DFT results

When NbWMo₂ (Immm, #71) is calculated with PET-OMat-S (machine-learned potential), the volume per atom is 16.5 Å³/atom.
When LaCr2Ge2C (P4/mmm) is calculated with PBEsol, the volume per atom is 14.8 Å³/atom.
We ran PBEsol on Lu₆In₂S₇O₅ (P1, #1) and found that its volume per atom is 18.9 Å³/atom.
When Rh₂Ni₂AsP (P4mm, #99) is calculated with HSE06, the volume per atom is 12.2 Å³/atom.
We ran SevenNet-l3i5 (machine-learned potential) on Cu2NiIn (Cmcm) and found that its volume per atom is 13.7 Å³/atom.
When Mg₆IrPd₂ (P3̄m1, #164) is calculated with PBEsol, the volume per atom is 17.0 Å³/atom.
We ran r2SCAN+SOC on Ag₃TeS₃ (P2₁/m, #11) and found that its volume per atom is 23.3 Å³/atom.
We ran r2SCAN on Mg7ScRh2Ag6 (I4mm) and found that its volume per atom is 17.4 Å³/atom.
We ran r2SCAN+rVV10 on In5N2As2Sb (Cm) and found that its volume per atom is 23.1 Å³/atom.
We ran HSE06 on CdZn₂SSe₂ (I4̄m2, #119) and found that its volume per atom is 23.8 Å³/atom.
We ran PBEsol on HfTaGe (I4/mmm, #139) and found that its volume per atom is 17.9 Å³/atom.
We ran PBEsol on Ir₂MgAl (P4/mmm, #123) and found that its volume per atom is 13.9 Å³/atom.
We ran r2SCAN on LaCdInGaAl₄ (P4mm, #99) and found that its volume per atom is 21.9 Å³/atom.
We ran PBEsol on Ga₂Si₂O₇ (C2/m, #12) and found that its volume per atom is 10.4 Å³/atom.
When NdIrP (I41md) is calculated with r2SCAN, the volume per atom is 19.7 Å³/atom.
We ran PET-OMAD-S (machine-learned potential) on SrAuIn₃ (Fmm2, #42) and found that its volume per atom is 25.7 Å³/atom.
We ran PET-OMat-S (machine-learned potential) on Li₃CeBi₂ (C2/m, #12) and found that its volume per atom is 24.2 Å³/atom. When Li3CeBi2 (P-3m1) is measured, the volume is 23.63 Å³/atom (200 K, diffraction).
When Ga4AlAs3Sb2 (Cm) is calculated with PBEsol, the volume per atom is 25.2 Å³/atom.
We ran r2SCAN on IrRh₃Al₁₂ (Imm2, #44) and found that its volume per atom is 15.2 Å³/atom.
We ran PBEsol on Ta₄Co₅ (I4/mmm, #139) and found that its volume per atom is 13.3 Å³/atom.
When ZnCdHg₂S₃Se (Pm, #6) is calculated with Stillinger-Weber (force field), the volume per atom is 24.4 Å³/atom.
We ran MACE-MPA-0 (machine-learned potential) on LaCu2AsP (Cmcm) and found that its volume per atom is 17.9 Å³/atom.
When Nb₄Ru₈Li₃In (Pm3̄m, #221) is calculated with PBEsol, the volume per atom is 14.3 Å³/atom.
We ran r2SCAN on AlVNb₂O₈ (Cm, #8) and found that its volume per atom is 12.3 Å³/atom.